How well do first-principles methods describe LiMo3O4(PO4)3 (P-1)?

### Volume
| source | value | notes |
|---|---|---|
| expt. | 12.80 Å³/atom | diffraction |
| r2SCAN+U | 12.84 Å³/atom | calculated |